CsAuTe [Pmma, orthorhombic]; PBEsol; mean electron effective mass 0.35 electron masses
cubic Sr2ZnMoO6; LDA; volume 11.9 Å³ per atom [experimental value: Sr2ZnMoO6 (I4/m): volume 12.46 Å³/atom (diffraction)]
WS2, sheet, two layers, turned 180°, S over W; HSEsol; electron affinity 3.79 eV
fcc nickel; PBEsol; net magnetic moment 0.62 μB per atom [experimental value: saturation moment per atom 0.616 μB (near 0 K)]
Zr2Ta2Si3Ge [Pm, monoclinic]; PBE; formation energy -0.37 eV per atom
YGe2 [P6/mmm]; optB88-vdW (remark: doubtful: it includes the strain energy of another functional's geometry); formation energy -0.49 eV per atom
niobium diselenide, 2D sheet; r²SCAN; work function 5.65 eV
HfCoNi [Imma, orthorhombic], m/n superlattice, m = 1, n = 1; PBE (remark: doubtful); largest spin moment on one atom 0.426 μB
BeFeNiSi [F-43m]; rSCAN; density of states within about 0.4 eV of the Fermi level 0.410 states/eV per atom
molybdenum disulfide, 2D sheet, bilayer, 180° twist, S on top of S; WC; electron affinity 4.20 eV
SnS2, sheet; PBE+D3(BJ); electron affinity 5.19 eV
MoSe2, sheet, two layers, parallel, Se over Mo; PBE+D3(BJ); binding energy of the two layers 0.529 J/m²
Cs2PdC2 [P-3m1, trigonal]; r²SCAN; lattice constant a 5.691 Å; lattice constant c 5.275 Å; density 4.447 g/cm³; mean distance to the nearest neighbour 2.239 Å; mean distance from Pd to its 2 nearest neighbours 2.005 Å [experimental value: a = 5.633 Å (X-ray powder diffraction)]
Ti2Pt2SiGe [P-4m2, tetragonal], m/n superlattice, m = 2, n = 2; MACE-MPA-0 (machine-learned potential); volume 17.5 Å³ per atom
Ga2PSb [Cm, monoclinic]; PBEsol; formation energy -0.18 eV per atom
Hf5Nb [Cm, monoclinic]; MS2; density of states within about 0.4 eV of the Fermi level 1.096 states/eV per atom
HfZrPd2Sn2 [P-4m2, tetragonal], m/n superlattice, m = 1, n = 1; RPBE; computed band gap 0.48 eV
Ni2PtSi [Pmm2]; PET-OMat-S (machine-learned potential); volume 12.2 Å³ per atom
ScGaS3, 2D sheet; LDA (remark: doubtful: it includes the strain energy of another functional's geometry); formation energy -1.37 eV per atom
NaBiTeSe [P3m1], 1 + 1 superlattice; PBEsol; hole mass (harmonic mean over directions) 0.312 m_e
Mn6InGaC2 [Fm-3m], 1 + 1 superlattice; PBEsol; net magnetic moment 0.81 μB per atom
Ir2Au3 [Immm]; PBE; density of states within about 0.4 eV of the Fermi level 1.141 states/eV per atom
CoRuO3 [R3c]; WC (remark: not the ground state; doubtful); volume 9.5 Å³ per atom
Ta2WCo [Fm-3m, cubic]; EAM (force field); Poisson's ratio (Hill average) 0.356; longitudinal speed of sound in a polycrystal 3.906 km/s; transverse speed of sound in a polycrystal 1.847 km/s; elastic Debye temperature 245.8 K